First-principles data

Formula & Space group & Case & Method & Result & measured \\
\hline
BaZrPd₂Sb₂ & P3̄m1, trigonal & biaxial ε_∥ = -3%, (0001) plane & SCAN & density of states within about 0.2 eV of the Fermi level 0.468 states/eV per atom & - \\
Li4Sr4Bi3Sb & I4mm & +1.5% uniaxial strain along [100] & r2SCAN & calculated smallest direct gap 1.053 eV & - \\
C2N2Te & Cmce & at 4.5 GPa & HSE06+D3 & mean electron effective mass 0.75 electron masses & - \\
AlGaS₃ & R3m, rhombohedral & - & N12 & mean electron effective mass 0.33 electron masses & - \\
high-pressure clinoenstatite (MgSiO3) & C2/c & - & r2SCAN & lattice constant a 9.375 Å; lattice constant b 8.799 Å; lattice constant c 4.987 Å; density 3.318 g/cm³; mean distance to the nearest neighbour 1.699 Å; β of the conventional cell 102.3 ° & MgSiO3 (enstatite, Pbca): density = 3.19 g/cm³ (initial density before shock) \\
Cd₂Mg₂SSe₃ & P3m1, trigonal & - & HSE06 & calculated smallest direct gap 2.333 eV & - \\
Hf2Pt2GaBi & P-4m2 & - & PET-OMat-S+D3(BJ) (machine-learned potential) & volume 20.7 Å³ per atom & - \\
C₃H₉ClSi & P2₁/m, monoclinic & (100) in-plane biaxial strain of +3%, no out-of-plane cell relaxation & HSE06+D3 & calculated smallest direct gap 7.134 eV; energy relative to the unstrained cell 0.393 meV/atom; mean in-plane stress, positive in tension 0.435 GPa & - \\
Ta2O5 & Pbam & -2% uniaxial strain along [100] & PET-OMAD-S+D3(BJ) (machine-learned potential) & volume 16.5 Å³ per atom & unstrained Ta2O5 (Pmmm): volume = 12.73 Å³/atom (diffraction) \\
Ta₄Mo₃ & C2/m, monoclinic & - & EAM (force field) & lowest optical phonon at the zone centre (negative if imaginary) 86.07 cm⁻¹ & - \\
Ru₅Ir₂Si₂Ge₂ & P3m1, trigonal & - & PBEsol & formation energy -0.13 eV per atom & - \\
Zn₂Gd & Fd3̄m, cubic & ε_[110] = +2%, uniaxial & r2SCAN & net magnetic moment 0.00 μB per atom & - \\
FePtPd₁₄ & Amm2, orthorhombic & - & PET-OMat-S (machine-learned potential) & bulk modulus 149 GPa & - \\
cobalt digermanide & Cmce, orthorhombic & - & PBEsol & volume 14.1 Å³ per atom & - \\
KInS₂ & C2, monoclinic & - & SCAN & hole mass (harmonic mean over directions) 0.929 m_e & - \\
CF₂OS & P2₁/c, monoclinic & biaxial ε_∥ = -2.25%, (010) plane & rVV10 & volume 14.7 Å³ per atom & - \\